* RbICl (Cm, No. 8): HISS calculated smallest direct gap 3.538 eV
* Zn2SSe (I-42d): DD-RSH-CAM calculated smallest direct gap 3.326 eV
* BaSr3Cl4Br4 (I4mm, No. 107): DFT (LDA) calculated smallest direct gap 4.035 eV
* Sn2ZrSe6 (R-3, No. 148): HSE06+D3(BJ) calculated smallest direct gap 1.015 eV
* SrSeO4 (I41/a, No. 88), under biaxial strain of -2.25% in the (001) plane, other dimensions fixed: DFT-HSE06 calculated smallest direct gap 6.117 eV
* InScGe2O7 (C2): optB88-vdW calculated smallest direct gap 2.976 eV
* Li2CaSi (F-43m, No. 216): DFT-PBEsol calculated smallest direct gap 0.963 eV
* Ba3SSe2 (P-3m1, No. 164): evGW0@r2SCAN calculated smallest direct gap 3.760 eV
* A-type Y2O3 (P-3m1): DFT-HSE06 calculated smallest direct gap 6.193 eV; vs lab value: Y2O3 (bixbyite, Ia-3): band gap = 5.5 eV
* W2S3Te (P3m1, No. 156), -1% uniaxial strain parallel to [11-20]: HSE06+D3(BJ) calculated smallest direct gap 1.444 eV
* Na2LiGaF6 (Fm-3m, No. 225): DD-r2SCANH calculated smallest direct gap 12.58 eV
* NaMg4Sb3 (R-3m, No. 166): AK13 calculated smallest direct gap 1.873 eV
* ZrRuCoGa (F-43m, No. 216): DFT-HSE06 (remark: doubtful) calculated smallest direct gap 0.337 eV
* CaLi2SiSTe3 (Cm, No. 8): GW (G₀W₀@r2SCAN) calculated smallest direct gap 2.338 eV
* BiSbTe5 (Cm, No. 8), -1% uniaxial strain parallel to [010]: evGW0@r2SCAN calculated smallest direct gap 0.893 eV
* Cd2SnSe2S2 (Fmm2, No. 42): DFT-r2SCAN calculated smallest direct gap 1.761 eV
* Ba3SeTe2 (P-3m1, No. 164): PBEsol+D3(BJ) calculated smallest direct gap 1.874 eV
* double perovskite Ba2ScSbO6: N12 calculated smallest direct gap 3.607 eV; vs lab value: band gap = 4.2 eV (powder, diffuse reflectance)
* Cd3SnSe4 (I-42m, No. 121): DFT-HSE06 calculated smallest direct gap 2.144 eV
* ZrPt2O6 (P-31m, No. 162): B3LYP calculated smallest direct gap 3.515 eV
* wurtzite ZnSe: DFT-r2SCAN calculated smallest direct gap 1.921 eV; vs lab value: band gap = 2.8 eV (wurtzite, 0 K, direct)
* InAlN2 (P3m1, No. 156), +1.5% [0001] uniaxial strain, lateral dimensions fixed: rev-vdW-DF2 calculated smallest direct gap 0.566 eV; vs lab value: Al0.5In0.5N (alloy, wurtzite, P63mc): optical gap = 2.56 eV (film, sputtered on sapphire, degenerate n-type 10^20-10^21 cm-3, Burstein-Moss shifted)
* CaSrSTe (R3m, No. 160): DFT-HSE06 calculated smallest direct gap 3.147 eV, hole mass (harmonic mean over directions) 0.423 m_e
* BeZnSe2 (R3m, No. 160), +1% uniaxial strain parallel to [0001]: DFT-HSE06 calculated smallest direct gap 3.328 eV
* SiSeH2 (Cm, No. 8), same cell size and shape as SiSH2: rVV10 calculated smallest direct gap 2.368 eV
* LaThN2I (P21/m, No. 11), at p = 2 GPa: r2SCAN+SOC calculated smallest direct gap 2.519 eV
* SnGeHfO6 (P312): DFT (LDA) calculated smallest direct gap 1.782 eV
* Ga2Al5As2Sb5 (R3m), -1.2% uniaxial strain along [0001]: DFT-PBEsol calculated smallest direct gap 0.302 eV
* Si2C3 (I-4m2, No. 119): DD-RSH-CAM calculated smallest direct gap 2.782 eV
* Ga2AlP2Sb (I-4m2, No. 119): GW (G₀W₀@r2SCAN) calculated smallest direct gap 1.428 eV
* Cd2HgBe2S5 (R3m, No. 160): DFT-HSE06 calculated smallest direct gap 1.999 eV, hole mass (harmonic mean over directions) 0.622 m_e
* CaCu2SiSe4 (I-42m), on the lattice of CaCu2SiS4: evGW0@r2SCAN (remark: doubtful: the k-mesh, or the interpolation on it, may be too coarse) calculated smallest direct gap 2.028 eV